{"compound": "Ta-Cu-Ni compound Ta4CuNi2", "space_group": "Cmmm", "method": "WC", "N(E) within ~0.2 eV of E_F [states/eV per atom]": 0.968}
{"compound": "As3In7P2Sb2", "space_group": "R3m", "method": "PET-MAD-S 1.6 (machine-learned potential)", "remark": "without LO-TO splitting", "highest-frequency Γ mode without LO–TO splitting [1/cm]": 316}
{"compound": "ZrNiCuSi2", "space_group": "I-4m2", "system": "+2.4% uniaxial strain along [100], other dimensions held", "method": "SOGGA", "N(E) within ~0.2 eV of E_F [states/eV per atom]": 0.278, "elastic strain energy [meV atom⁻¹]": 6.168, "uniaxial stress σ (positive in tension) [GPa]": 6.187}
{"compound": "MgTiO3 (magnesium titanium oxide)", "space_group": "C2/m", "method": "rigid-ion Morse (force field)", "remark": "doubtful: it relaxed to a cell whose proportions differ from the given one's by over 8%", "volume per atom [Å3/atom]": 12, "observed": "MgTiO3 (R-3): volume = 10.25 Å³/atom (diffraction)"}
{"compound": "KSnBr3", "space_group": "R3c", "method": "vdW-DF-cx", "hole conductivity effective mass (directional harmonic mean) [m0]": 0.326, "G_H [GPa]": 3.70, "VRH-averaged elastic modulus E [GPa]": 10.43, "elastic stiffness c11 [GPa]": 31.78, "elastic stiffness c12 [GPa]": 22.02, "elastic stiffness c13 [GPa]": 17.42}
{"compound": "2-MnP4", "system": "(010) plane strained biaxially by -2%", "method": "HSE", "theoretical lowest direct bandgap [eV]": 1.579, "elastic strain energy [meV atom⁻¹]": 15.27, "average in-plane stress (tensile positive) [GPa]": -8.993, "observed": "unstrained MnP4 (monoclinic 8-layer (8L), C2/c): band gap = 0.28 eV (single crystal, thermal gap, twice the resistivity activation energy, resistivity vs temperature)"}
{"compound": "Rb2BaSrI6 (rubidium barium strontium iodide)", "space_group": "R3", "method": "r²SCAN", "electron effective mass [m0]": 0.36}
{"compound": "ScInN2 (scandium indium nitride)", "space_group": "R3m", "system": "uniaxially strained by +0.75% along [0001]", "method": "evGW@r2SCAN", "theoretical band gap [eV]": 2.3}
{"compound": "Au-In-Bi compound AuInBi", "space_group": "P6_3mc", "method": "HSE", "elastic stiffness c33 [GPa]": 65.47, "elastic stiffness c44 [GPa]": 10.59, "polycrystalline Poisson's ratio ν (Hill average)": 0.402, "speed of sound (longitudinal, polycrystalline) [km/s]": 2.634, "S-wave velocity of the polycrystalline material [km/s]": 1.065, "Debye temperature from elastic constants [K]": 120.2}
{"compound": "Mn-Ag-Zn-In compound MnAgZnIn", "space_group": "P4mm", "system": "uniaxially strained by -1.5% along [110]", "method": "PBEsol+DMFT", "max. long-lived d moment (PM state) [μ_B]": 3.290, "largest unscreened (instantaneous) d-shell local moment [μ_B]": 3.465}
{"compound": "MgLaNi2Sb2 (magnesium lanthanum nickel antimonide)", "space_group": "P-3m1", "method": "SCAN", "remark": "doubtful: it includes the strain energy of another functional's geometry", "formation energy [eV atom⁻¹]": -0.7}
{"compound": "AlAsInSb", "space_group": "Pmm2", "system": "(100) plane strained biaxially by -3.6%", "method": "r²SCAN", "elastic strain energy [meV atom⁻¹]": 27.83, "average in-plane stress (tensile positive) [GPa]": -4.368}
{"compound": "MnCo2Ge (manganese cobalt germanide)", "space_group": "Fm-3m", "system": "(001) plane strained biaxially by -1.5%", "method": "PET-OMat-S (machine-learned potential)", "volume per atom [Å3/atom]": 12}
{"compound": "NiPdZn2As2 (nickel palladium zinc arsenide)", "space_group": "P-4m2", "system": "uniaxially strained by +1.5% along [100]", "method": "LDA", "N(E) within ~0.2 eV of E_F [states/eV per atom]": 0.342}
{"compound": "Y3InS (yttrium indium sulfide)", "space_group": "Pm-3m", "method": "optB86b-vdW", "N(E) within ~0.2 eV of E_F [states/eV per atom]": 0.489}
{"compound": "NiAs-type MgSe", "space_group": "P63/mmc", "method": "HSE12", "theoretical band gap [eV]": 3.6, "observed": "MgSe (zinc blende, F-43m): band gap = 4.05 eV (300 K)"}
{"compound": "BeCdGeOS3", "space_group": "P1", "system": "(010) plane strained biaxially by +1%", "method": "MACE-MPA-0 (machine-learned potential)", "elastic strain energy [meV atom⁻¹]": 1.199, "average in-plane stress (tensile positive) [GPa]": 0.996}
{"compound": "Pb3S2Se2Sn", "space_group": "C2/m", "method": "GGA-PBEsol", "K_0 [GPa]": 56}
{"compound": "Os3As2 (osmium arsenide)", "space_group": "P-3m1", "system": "[0001], [11-20] shear strain component = +1.5%", "method": "r²SCAN", "remark": "without LO-TO splitting", "highest-frequency Γ mode without LO–TO splitting [1/cm]": 280}
{"compound": "double perovskite AlO6Sr2Ta", "space_group": "Fm-3m", "system": "(110) plane strained biaxially by +2%", "method": "r²SCAN", "volume per atom [Å3/atom]": 12}
{"compound": "CSi6Sn3", "space_group": "Imm2", "system": "+3% equibiaxial strain in (001), other strain components zero", "method": "r²SCAN", "remark": "without LO-TO splitting", "highest-frequency Γ mode without LO–TO splitting [1/cm]": 444}
{"compound": "Y2CoSn3", "space_group": "Cm", "method": "r2SCAN+rVV10", "N(E) within ~0.2 eV of E_F [states/eV per atom]": 0.548}
{"compound": "PtIn2", "space_group": "Fm-3m", "system": "+1.5% uniaxial strain along [110]", "method": "r²SCAN", "lowest Γ-point phonon frequency excluding acoustic modes (imaginary reported as negative) [1/cm]": 132.0}
{"compound": "Ti-Ni-Ag compound Ti2NiAg", "space_group": "Fm-3m", "method": "OFR2", "formation energy [eV atom⁻¹]": 0.0}
{"compound": "Ba3O2P2Se6", "space_group": "P-3m1", "method": "HSE", "theoretical lowest direct bandgap [eV]": 1.962}
{"compound": "Pt-Ag compound Pt5Ag3", "space_group": "Cmmm", "method": "HSE", "lowest Γ-point phonon frequency excluding acoustic modes (imaginary reported as negative) [1/cm]": 74.20}
{"compound": "ScTiO (scandium titanium oxide)", "space_group": "P4/nmm", "method": "optB86b-vdW", "volume per atom [Å3/atom]": 13}
{"compound": "LuHfN (lutetium hafnium nitride)", "space_group": "P-6m2", "system": "cell parameters taken from ScHfN", "method": "r²SCAN", "N(E) within ~0.2 eV of E_F [states/eV per atom]": 0.312}
{"compound": "Ta2Se", "space_group": "P4/nmm", "method": "HSE06+D3(BJ)", "N(E) within ~0.2 eV of E_F [states/eV per atom]": 0.356}
{"compound": "AgTaO3 (silver tantalum oxide)", "space_group": "C2/m", "system": "(010) plane strained biaxially by -1.6%", "method": "HISS", "theoretical lowest direct bandgap [eV]": 4.067}
{"compound": "AlAs2Ga2P", "space_group": "Cm", "method": "r²SCAN", "formation energy [eV atom⁻¹]": -0.5}
{"compound": "Ta-W-Cr compound TaW2Cr", "space_group": "Imm2", "method": "HSE", "theoretical band gap [eV]": 0.0}